Calculated properties

Compound & Space group & Case & observed & Method & Remark & Result \\
\hline
fluorite-type YH$_2$ & - & - & bulk modulus = 85.34 GPa (polycrystal, resonant ultrasound spectroscopy) & PBEsol & - & incompressibility 87 GPa \\
tetragonal SrPd$_2$Si$_2$ & No. 139 & - & - & PET-OMAD-S (machine-learned potential) & - & mean atomic volume 18.1 Å^3/atom \\
cubic ZrCoP & No. 216 & - & - & PBE & - & incompressibility 167 GPa \\
orthorhombic Sn$_2$NF$_4$Br & No. 47 & - & - & PET-MAD-S 1.6 (machine-learned potential) & without LO-TO splitting & highest Γ-point phonon frequency 809 1/cm \\
monoclinic Cu$_2$Ag$_5$In$_3$ & No. 6 & (001) biaxial strain, ε$_∥$ = +3%, ε$_⊥$ = 0 & - & LDA & - & computed electronic band gap 0.00 eV \\
trigonal Mo$_2$SeTe$_3$ & No. 156 & +1.5% (0001) biaxial strain & - & PBE+D3(BJ) & doubtful & electron effective mass 0.53 m0 \\
trigonal InAl$_5$N$_6$ & No. 156 & - & - & PBEsol & - & static dielectric constant ε$_0$ 9.4 \\
orthorhombic TiNbAl$_2$ & No. 65 & - & - & PBEsol & - & mean density of states in a window of roughly ±0.2 eV centred on E$_F$ 0.632 states/eV per atom; average band velocity magnitude at E$_F$ 4.219 10⁵ m/s; free-carrier plasma energy averaged over all directions 4.963 eV; orientationally averaged ρλ figure of merit 10.38 10⁻¹⁶ Ω m² \\
tetragonal Ba$_2$ZrTiO$_6$ & No. 123 & - & - & PBEsol & - & mean atomic volume 13.6 Å^3/atom \\
monoclinic InAlN$_2$ & No. 8 & - & - & PBEsol & - & minimum pair distance r$_{min}$ around In sites 2.086 Å \\
Ba4SnZr5O15 & Cmmm & - & - & MACE-MPA-0 (machine-learned potential) & - & heat of formation -3.19 eV atom⁻¹ \\
cubic LiCd$_3$ & No. 221 & - & - & PBE & - & C$_{44}$ 23.29 GPa; ν$_{VRH}$ 0.337; longitudinal wave velocity of the polycrystalline aggregate 3.090 km/s; v$_t$ (polycrystal) 1.531 km/s; Debye temperature from elastic constants 188.3 K \\
tetragonal TiTaO$_4$ & No. 115 & at the lattice parameters of ScTaO$_4$ & - & PBE & - & computed electronic band gap 0.00 eV \\
nickeline (NiAs) & - & - & - & PBEsol & - & lowest optical-branch frequency at the BZ center (negative for an imaginary mode) 116.0 1/cm \\
rhombohedral InAlPAs & No. 160 & -0.5% (0001) biaxial strain & - & PBEsol & - & computed electronic band gap 0.75 eV \\
tetragonal TaNb$_2$Ru$_9$ & No. 123 & uniaxially strained by -0.8% along [110] & - & optB88-vdW & - & mean density of states in a window of roughly ±0.4 eV centred on E$_F$ 1.104 states/eV per atom \\
monoclinic Li$_2$VCoS$_4$ & No. 12 & - & - & SevenNet-0 (machine-learned potential) & - & incompressibility 54 GPa \\
tetragonal MgCd$_4$Se$_5$ & No. 119 & uniaxially strained by +2% along [110] & - & PBEsol & - & energy relative to the unstrained structure 0.839 meV/atom; σ$_{uniaxial}$ (tensile > 0) 0.534 GPa \\
orthorhombic BaPbSn$_2$O$_6$ & No. 38 & +0.8% (001) biaxial strain & - & PBE & - & mean atomic volume 14.6 Å^3/atom \\
trigonal Fe$_2$Ni & No. 164 & (10$\bar{1}$0) biaxial strain, ε$_∥$ = +1.5%, ε$_⊥$ = 0 & - & PBEsol & - & net magnetic moment μ 1.93 Bohr magnetons per atom \\
rhombohedral Li$_2$TaNbO$_6$ & No. 146 & (0001) biaxial strain, ε$_∥$ = +4.5%, ε$_⊥$ = 0 & - & HSE06@PBE & - & computed electronic band gap 5.86 eV \\
B1 HfC & - & uniaxially strained by +0.5% along [001] & - & PBE+SOC & - & mean density of states in a window of roughly ±0.2 eV centred on E$_F$ 0.137 states/eV per atom; energy relative to the unstrained structure 0.438 meV/atom; σ$_{uniaxial}$ (tensile > 0) 2.288 GPa \\
Mg2GeO4 & Fd-3m & -1% biaxial strain in the (110) plane & - & PBEsol & doubtful & harmonic average of the effective mass of holes over crystal directions 0.978 m0 \\
monoclinic Zr$_5$Nb$_2$N$_7$ & No. 12 & - & - & r2SCAN & - & mean density of states in a window of roughly ±0.4 eV centred on E$_F$ 0.286 states/eV per atom \\
cubic FeNi & No. 221 & at the lattice parameters of FePd & unstrained Fe0.5Ni0.5 (alloy, Fm-3m): ordered moment = 2.54 μB (single crystal, for Fe, 300 K, disordered, neutron scattering) & PBEsol & - & mean density of states in a window of roughly ±0.2 eV centred on E$_F$ 1.827 states/eV per atom; average band velocity magnitude at E$_F$ 2.437 10⁵ m/s; spin polarization near the Fermi level -80.30 %; maximum site-projected spin moment 3.015 μB \\
hexagonal RhPb & No. 194 & at the lattice parameters of RhSn & - & PET-OMat-S (machine-learned potential) & - & lowest optical-branch frequency at the BZ center (negative for an imaginary mode) 117.7 1/cm \\
cubic CuMg & No. 221 & +1.5% [001]/[110] shear strain & - & r2SCAN & without LO-TO splitting & highest Γ-point phonon frequency 249 1/cm \\
orthorhombic In$_6$P$_5$As & No. 21 & - & - & r2SCAN+D3(BJ) & - & computed electronic band gap 0.87 eV \\
delafossite CuInO2 & R-3m & -1% uniaxial strain along [0001] & unstrained CuInO2 (3-layer polytype, R-3m): a = 3.29, c = 17.39 Å (powder) & PBE & - & cell length a 3.374 Å; length of lattice vector c 17.34 Å; density 6.129 g/cm³; ⟨d$_{NN}$⟩ 1.934 Å; shortest Cu–X distance (X in the first shell) 1.842 Å; longest Cu–neighbour distance in the first coordination sphere 1.842 Å \\
rhombohedral Mg$_3$ZnO$_4$ & No. 160 & -1% (0001) biaxial strain & - & MACE-MPA-0 (machine-learned potential) & - & energy relative to the unstrained structure 2.206 meV/atom; mean in-plane normal stress in the tension-positive convention -3.635 GPa \\
Na2AuInP2 & P-4m2 & - & - & PW91 & - & heat of formation -0.25 eV atom⁻¹ \\
NiCuSn2 & P-3m1 & on the lattice of AuCuSn2 & - & PBEsol & - & mean density of states in a window of roughly ±0.2 eV centred on E$_F$ 0.527 states/eV per atom; average band velocity magnitude at E$_F$ 7.057 10⁵ m/s \\